MACE-MPA-0 (machine-learned potential) run on Ca4IrRh3Ag2 (Cm) finished: shear sound speed (polycrystalline) = 1.888 km/s, Debye temperature from elastic wave velocities = 225.5 K
HSE06+D3(BJ) run on HfS2 (P63mc) (remark: without LO-TO splitting) finished: maximum zone-center phonon frequency (no LO-TO splitting) = 350 cm^-1 [measured: HfS2 (P-3m1): highest zone-centre phonon = 336 cm⁻¹ (single crystal, Raman scattering)]